[PBE0@PBE] Ga3As2P(100) surface (I-4m2), film thickness 8.0 Å: calculated bandgap = 2.43 eV
[PBEsol] hexagonal vanadium diboride, C at the B position (C_B), on 1 of 16 sublattice sites: DOS within ~0.4 eV of EF = 0.440 states/eV per atom
[PBEsol] TiWGe2Si2(110) surface (F222), film thickness 8.2 Å: DOS within ~0.2 eV of EF = 0.589 states/eV per atom
[PBE] CuAl3(111) surface (Pm-3m), film thickness 4.5 Å (remark: doubtful: it includes the strain energy of another functional's geometry): E_surf = 0.78 J/m2
[PBE] ZrTiN2 (P-6m2), neutral vacant Zr site (Va_Zr), 36 atoms/cell: DOS within ~0.4 eV of EF = 0.311 states/eV per atom
[PBEsol] Ni3Fe (I4/mmm): net magnetic moment μ = 1.14 μB per atom [measured: Fe0.25Ni0.75 (Pm-3m): saturation moment per atom 1.22 μB (single crystal, 300 K, atomically ordered, volume magnetization)]
[HSE06@PBE] β-TaNO: calculated Eg^dir = 3.533 eV [measured: smallest direct gap 2.67 eV (powder, optical)]
[HSEsol] GeSb2Se2Te2 (R3m), two-dimensional (2D) nanosheet, 1L (remark: doubtful): E_vac − E_CBM = 4.11 eV
[r²SCAN+rVV10] Hf3Ni2Si3 (Cmcm), neutral vacant Hf site (Va_Hf) (16-fold site), 48 atoms/cell: DOS within ~0.4 eV of EF = 0.484 states/eV per atom
[PBEsol+U] ZnCdRh4O8 (F-43m) (remark: doubtful: it includes the strain energy of another functional's geometry): alloy formation enthalpy from the Fd-3m parent compounds ZnRh2O4 and CdRh2O4 = 12.37 meV/atom
[rev-vdW-DF2] GeSb2Te4 (GST124) (R3m), neutral Sb-on-Ge antisite (Sb_Ge), relative to the pure elements, supercell of 28 atoms: formation energy E_f = 0.36 eV
[LDA] Mn3CoIr2Ge6 (Cmmm): DOS within ~0.4 eV of EF = 0.629 states/eV per atom, spin polarisation near the Fermi level = 1.53 %, highest spin moment of any atom = 1.737 μ_B
[PBE] FeCoAs2(010) surface (Pmn21), film thickness 15.6 Å (remark: doubtful): electron work function = 4.67 eV
[TPSS] TiMoS4 (P-6m2), As at the S position (As_S) (next to 3 Mo), on 1 of 16 sublattice sites (remark: doubtful: it includes the strain energy of another functional's geometry): substitutional energy = 1.68 eV
[PET-OMat-S (machine-learned potential)] InAlS3 (R3c) (remark: without LO-TO splitting): ω_max(Γ) = 348 cm-1
[PET-MAD-S 1.6 (machine-learned potential)] InGaSe2(110) surface (P4/mmm), film thickness 11.3 Å: E_surf = 0.26 J/m2
[PBEsol] GeSi3C3Sn (R3m), (11-20) surface, 5.0 Å film: E_surf = 1.31 J/m2
[LDA] SnBiSbTe4 (R3m), two-dimensional (2D) nanosheet, 2 monolayers: E_vac − E_CBM = 4.63 eV
[HSE06@PBE] HfZrO4 (I41/a), (110) surface, 5.4 Å film: calculated bandgap = 4.75 eV
[PBEsol] TaVN2(100) surface (Imm2), film thickness 5.7 Å: mean nearest-neighbour (NN) spacing = 2.014 Å, film thickness (nucleus to nucleus) = 4.192 Å, smallest interatomic separation = 1.956 Å
[r²SCAN] CoNiGe2 (Pmn21), neutral Ni-on-Co antisite (Ni_Co), 32 atoms/cell: DOS within ~0.4 eV of EF = 0.363 states/eV per atom
[PBE+D3(BJ)] ZrSe3 (zirconium triselenide) (P21/m), two-dimensional (2D) nanosheet, 1L: calculated bandgap = 0.29 eV [measured: bulk ZrSe3 (ZrSe3 type, P21/m): optical gap 1.25 eV]
[PBEsol] Si3C2Ge (I-4m2), Sb at the Si position (Sb_Si) (next to 4 C), on 1 of 15 sublattice sites: DOS within ~0.4 eV of EF = 0.243 states/eV per atom
[revTPSS] sellaite (magnesium fluoride), (001) surface plane, film thickness 6.2 Å (remark: doubtful: it includes the strain energy of another functional's geometry): E_surf = 0.92 J/m2
[HSE06@PBE] LaAgOS (lanthanum silver oxysulfide) (P4/nmm), (100) surface plane, film thickness 8.1 Å: calculated bandgap = 2.28 eV
[PBE] InGaPAs(11-20) surface (R3m), film thickness 8.3 Å: E_vac − E_CBM = 3.92 eV
[PBE] TaFe2 (P63/mmc), Ru at the Fe position (Ru_Fe) (site 2 of 2), 12.5% Ru doping: DOS within ~0.4 eV of EF = 1.175 states/eV per atom, spin polarisation near the Fermi level = -10.13 %, total magnetic moment per cell = 7.859 μ_B, highest spin moment of any atom = 1.374 μ_B
[PBE+D3(BJ)] Sn3SSe5 (Cm), two-dimensional (2D) nanosheet, 4 monolayers (remark: doubtful): E_vac − E_CBM = 5.19 eV
[PBEsol] AgCuAl3 (P3m1): DOS within ~0.2 eV of EF = 0.301 states/eV per atom
[HSE06] Mo4Se7S, neutral vacant Se site (Va_Se) (site 1 of 3) in a sheet, 36 atoms/cell: calculated largest eigenvalue gap in the neighborhood of the Fermi level = 1.706 eV, calculated energy gap between occupied and unoccupied states = 1.706 eV
[LDA] CdI2 (cadmium iodide) (R3m): calculated Eg^dir = 2.124 eV [measured: CdI2 (P63mc): smallest direct gap 3.8 eV (at an unstated temperature, by optical reflectivity, on a single crystal)]
[PBEsol] GaAlO3(11-20) surface (R-3), film thickness 9.8 Å: calculated Eg^dir = 2.327 eV [measured: GaAlO3 (alloy, R-3c): band gap 6.45 eV (film, XPS energy-loss onset)]